DFT results

When rhombohedral GeTe (+3% shear deformation between [1-100] and [11-20]) is calculated with MACE-MPA-0 (machine-learned potential), the strain energy is 2.101 meV per atom and the shear stress component is 0.786 GPa. We ran r2SCAN on Ba3Cr2O8 in R-3m (ε_biax = +1.5% in the (10-10) plane) and found that its average in-plane normal stress (+ tensile, − compressive) is 1.705 GPa. When IrAuCd2In2 in P4/mmm is calculated with PBEsol, the density of states within about 0.4 eV of the Fermi energy is 0.457 states/eV per atom. When C16H8N2 in P-1 (under an applied pressure of 1 GPa) is calculated with r2SCANh, the calculated direct gap Eg,dir is 2.112 eV. When Y2Bi4O9 in C2/m is calculated with PBEsol, the electron effective mass m* is 1.24 mₑ. We ran PBEsol on PdAg2CuSn2 in Immm and found that its calculated band gap Eg is 0.00 eV. When Nb4CdC2As in P-6m2 is calculated with PBEsol, the density of states within about 0.2 eV of the Fermi energy is 0.340 states/eV per atom. As measured, unstrained InGaS3 (P61) has a band gap of 2.73 eV (imaging spectroscopic ellipsometry). When InGaS3 in P61 (-4.5% uniaxial strain along [0001], other dimensions held) is calculated with r2SCAN, the calculated direct gap Eg,dir is 2.724 eV. We ran r2SCAN on Ge3Si4C3 in R3m (at 6 GPa) and found that its atomic volume is 14.3 Å³ per atom. When NaSc2BiO6 in R3 is calculated with PBEsol, the K0 is 122 GPa. When CdAlSbS in R3m is calculated with PET-OMat-S (machine-learned potential), the K0 is 47 GPa. We ran r2SCAN on Sr2ZnPBi in Cmc2_1 (under an applied pressure of 2 GPa) and found that its atomic volume is 27.9 Å³ per atom. When A-type Y2O3 (uniaxial strain ∥ [1-100]: -3.6%) is calculated with PET-OMat-S (machine-learned potential), the strain energy is 4.504 meV per atom and the σ_uniaxial (tensile > 0) is -3.264 GPa. When LuPdSn2 in P4/nmm is calculated with optPBE-vdW, the density of states within about 0.2 eV of the Fermi energy is 0.516 states/eV per atom. When AgCo2Sn4 in R-3m is calculated with PET-OMat-S (machine-learned potential), the atomic volume is 20.2 Å³ per atom. We ran r2SCAN+rVV10 on Ag2Sb2MnTe6 in C2/m and found that its heat of formation is -0.17 eV atom⁻¹. When CS2 in Cmce (ε_biax = -2.4% in the (001) plane) is calculated with HSE06+D3, the calculated band gap Eg is 4.28 eV. We ran PBEsol on Ag7Ga in Fmmm and found that its density of states within about 0.2 eV of the Fermi energy is 0.279 states/eV per atom, its Hill shear modulus is 24.58 GPa, its E_Hill is 68.90 GPa, its ν_VRH is 0.401, its speed of sound (longitudinal, polycrystalline) is 3.792 km s⁻¹ and its polycrystalline shear wave velocity is 1.540 km s⁻¹. When antiperovskite Sr3SnO in Pm-3m (+4.5% shear strain between [110] and [001]) is calculated with MACE-MPA-0+D3(BJ) (machine-learned potential), the strain energy is 7.413 meV per atom and the shear stress component is 1.990 GPa. We ran WC on cubic SrVO3 in Pm-3m and found that its density of states within about 0.2 eV of the Fermi energy is 0.325 states/eV per atom. We ran MACE-MPA-0 (machine-learned potential) on PbZn4S3Se2 in R3m and found that its C11 is 76.86 GPa, its C12 is 44.27 GPa, its C13 is 28.64 GPa, its C33 is 99.28 GPa and its C44 is -18.21 GPa. We ran HSE06 on NbCo2Ge in Fm-3m and found that its calculated band gap Eg is 0.00 eV. We ran r2SCAN on BaRuPtO6 in P-31m and found that its density of states within about 0.4 eV of the Fermi energy is 0.601 states/eV per atom and its energy relative to the P312 ordering is 36.65 meV per atom. When Lu3ZrRu4 in C2/m is calculated with PBEsol, the atomic volume is 17.5 Å³ per atom.